Simulation summary

1. TiCrRu4Ir2 (Cmmm): revTPSS calculated E_gap 0.00 eV
2. 4H-carborundum, under uniaxial strain of +1.6% in the [11-20] direction: PBEsol on HSE06 bands + SOC mean mobility of electrons over crystal directions at room temperature 1068 cm²/Vs, longitudinal electron mobility (parallel to stress, 300 K) 2020 cm²/Vs, mean transverse electron mobility (⊥ to the loading axis, 300 K) 591.3 cm²/Vs, μ_h (300 K, directional average) 272.3 cm²/Vs, μ_p (∥ stress, 300 K) 147.8 cm²/Vs, mean transverse hole mobility μ_h (⊥ loading axis, T = 300 K) 334.6 cm²/Vs; vs experimental value: SiC (4H, P63mc): hole mobility = 115 cm²/(V s) (298 K, undoped); unstrained SiC (4H, P63mc): electron mobility = 950 cm²/(V s) (300 K, drift mobility)
3. Hf3ZrZn2N2 (Cm): BEEF-vdW (remark: doubtful: it includes the strain energy of another functional's geometry) E_form -0.93 eV/atom
4. monoclinic Ge4Sn2S4TeSe (Cm, monoclinic), -0.5% isotropic strain within the (001) plane: DFT-r2SCAN (remark: doubtful: it relaxed to a cell whose proportions differ from the given one's by over 8%) calculated E_gap 0.18 eV
5. tetragonal Cd2SnSiAs4 (I-4, tetragonal): DFT-r2SCAN average electron effective mass 0.04 m₀
6. MnRu2Sb (Fm-3m): r2SCAN+rVV10 magnetic moment 1.02 μB/atom
7. tetragonal LaRuAsO (P4/nmm, tetragonal): DFT-r2SCAN near-Fermi-level density of states (DOS, window half-width ≈ 0.2 eV) 0.252 states/eV per atom
8. Rb4MgP2 (R-3m): SevenNet-0 (machine-learned potential) incompressibility 13 GPa
9. monoclinic GaAlS2Se (Cm, monoclinic), +0.5% isotropic strain within the (100) plane: PET-OMAD-S (machine-learned potential) softest optical mode frequency at q = 0 (negative if unstable) 77.85 cm-1
10. MgHfN2 (R-3m): DFT-HSE06 E_form -1.52 eV/atom
11. orthorhombic Al3GaC2O2 (Fmm2, orthorhombic), under uniaxial strain of +1.6% in the [010] direction: DFT-r2SCAN average volume per atom 11.5 Å3/atom
12. CdZnTe2 (I-42d): DFT-HSE06 (remark: doubtful: it includes the strain energy of another functional's geometry) E_form -0.59 eV/atom
13. GaAsO4 (Cmmm): RPA@r2SCAN E_form -1.72 eV/atom; vs experimental value: GaAsO4 (P3121): formation enthalpy = -240.6 kcal/mol (298 K)
14. monoclinic W5Mo3 (Pm, monoclinic): DFT-HSE06 (remark: doubtful: it includes the strain energy of another functional's geometry) E_form 0.14 eV/atom
15. monoclinic MgPbSn2Te4 (P2/m, monoclinic): DFT-r2SCAN average volume per atom 31.7 Å3/atom
16. cubic aluminium monotelluride (Fm-3m, cubic), under uniaxial strain of -1.5% in the [001] direction: MS-PBEl average volume per atom 24.4 Å3/atom
17. Na2BaP2 (I4/mmm): DFT-PBEsol E_form -0.62 eV/atom
18. Gd2S3-type scandium sesquioxide (Pnma, orthorhombic): DFT-r2SCAN ε_s 30.4; vs experimental value: Sc2O3 (Ia-3): static permittivity = 14
19. rhombohedral MgZnSe2 (R3m, rhombohedral): SevenNet-l3i5 (machine-learned potential) C44 14.10 GPa, Poisson's ratio (Hill) 0.343, v_L (polycrystal) 4.139 km s⁻¹, transverse wave speed c_T in a polycrystalline solid 2.023 km s⁻¹, Debye temperature from elastic constants 230.2 K
20. cubic FrCsPb2F6 (Fm-3m, cubic), -0.8% isotropic strain within the (111) plane: DFT-r2SCAN average volume per atom 22.6 Å3/atom
21. rhombohedral TiTaNb2Mo4 (R-3m, rhombohedral): DFT-PBEsol near-Fermi-level density of states (DOS, window half-width ≈ 0.2 eV) 0.902 states/eV per atom, G_VRH 61.18 GPa, polycrystalline Young's modulus (Hill) 168.2 GPa, C11 300.1 GPa, C12 179.0 GPa, C13 190.0 GPa
22. rhombohedral AgIrS2 (R-3m, rhombohedral): DFT-HSE06 average volume per atom 19.7 Å3/atom
23. NbCu5 (Cmmm): DFT-HSE06 softest optical mode frequency at q = 0 (negative if unstable) -35.86 cm-1
24. orthorhombic Cu2SiS2Te (Imm2, orthorhombic), at a pressure of 12 GPa: DFT-r2SCAN (remark: without LO-TO splitting) highest optical phonon frequency at Γ 590 cm-1
25. tetragonal In3Al2N5 (I-4m2, tetragonal): DFT-HSE06 calculated minimum direct band gap 1.552 eV; vs experimental value: Al0.40In0.60N (alloy, P63mc): optical gap = 2.3 eV (film, 298 K, apparent gap, high residual carrier concentration, optical transmittance)
26. tetragonal ScCuOS (P4/nmm, tetragonal), at a pressure of 5 GPa: DFT-PBEsol (remark: without LO-TO splitting) highest optical phonon frequency at Γ 604 cm-1
27. rhombohedral La2NiGa (R3m, rhombohedral): DFT-HSE06 (remark: doubtful: it relaxed to a cell whose proportions differ from the given one's by over 8%) near-Fermi-level density of states (DOS, window half-width ≈ 0.2 eV) 0.942 states/eV per atom, average Fermi velocity 2.417 10⁵ m/s
28. M-yttrium orthotantalate (C2/c, monoclinic), under uniaxial strain of +1% in the [100] direction: DFT-r2SCAN average volume per atom 12.3 Å3/atom; vs experimental value: unstrained YTaO4 (P2/c): volume = 12.25 Å³/atom (diffraction)
29. rhombohedral MgZn4Se3Te2 (R3m, rhombohedral): DFT-HSE06 calculated minimum direct band gap 1.692 eV, reciprocal of the direction-averaged inverse hole effective mass 0.308 m₀
30. tetragonal K2GeCl6 (I4/m, tetragonal): MACE-MPA-0 (machine-learned potential) average volume per atom 28.7 Å3/atom
31. tetragonal MgAg3 (I4/mmm, tetragonal): DFT-r2SCAN electrical resistivity at 300 K 2.9 uOhm cm
32. monoclinic Cs2K2Cd4AsP3 (Cm, monoclinic), at a pressure of 1 GPa: DFT-r2SCAN (remark: without LO-TO splitting) highest optical phonon frequency at Γ 304 cm-1